{"compound": "Au3Ni", "space_group": "P4/mmm, no. 123", "system": "-3% isotropic strain within the (001) plane", "method": "r²SCAN", "volume [Å3/atom]": 16}
{"compound": "W3PN2", "space_group": "R32", "method": "r²SCAN", "volume [Å3/atom]": 12}
{"compound": "ordered Sr0.5Ca0.5O", "space_group": "I4_1/amd, no. 141", "method": "SOGGA11", "volume [Å3/atom]": 16}
{"compound": "SnCoLa2", "space_group": "R3m, no. 160", "system": "+1.6% isotropic strain within the (11-20) plane", "method": "GGA-PBEsol", "volume [Å3/atom]": 24}
{"compound": "RbHgBiBr3Cl3", "space_group": "P1", "method": "r²SCAN", "volume [Å3/atom]": 37}
{"compound": "Li2PdAl", "space_group": "F-43m", "method": "LDA", "volume [Å3/atom]": 13, "observed": "volume 13.72 Å³/atom (diffraction)"}
{"compound": "Al2SrS4", "space_group": "I422, no. 97", "system": "+1.6% isotropic strain within the (110) plane", "method": "r2SCAN+D3(BJ)", "volume [Å3/atom]": 24}
{"compound": "Hf3As4", "space_group": "I-43d, no. 220", "method": "r²SCAN", "volume [Å3/atom]": 19}
{"compound": "Fr2AsOCl4F", "space_group": "I4mm, no. 107", "system": "-0.8% strain applied along the [001] axis", "method": "GGA-PBEsol", "remark": "doubtful: the cell isn't fully relaxed", "volume [Å3/atom]": 28}
{"compound": "TlK2RbBr4", "space_group": "P2/m, no. 10", "system": "+2.4% isotropic strain within the (001) plane", "method": "r²SCAN", "volume [Å3/atom]": 38}
{"compound": "FeCr2S4", "space_group": "C2/m", "method": "SevenNet-0 (machine-learned potential)", "volume [Å3/atom]": 14, "observed": "FeCr2S4 (Fd-3m): volume 17.83 Å³/atom (diffraction)"}
{"compound": "Ti2WNi", "space_group": "Fm-3m", "system": "+0.5% uniaxial strain along [001]", "method": "HSE", "volume [Å3/atom]": 14}
{"compound": "TaLi3O4", "space_group": "C2/m, no. 12", "method": "LDA", "volume [Å3/atom]": 9, "observed": "TaLi3O4 (C2/c): volume 9.43 Å³/atom (293 K, diffraction)"}
{"compound": "AuLiAg6Pt4", "space_group": "I4/mmm, no. 139", "method": "r²SCAN", "volume [Å3/atom]": 16}
{"compound": "Sr4H5F3", "space_group": "P-43m, no. 215", "method": "PET-OMAD-S (machine-learned potential)", "volume [Å3/atom]": 16}
{"compound": "BaSrAsBr", "space_group": "R3m", "method": "r²SCAN", "volume [Å3/atom]": 36}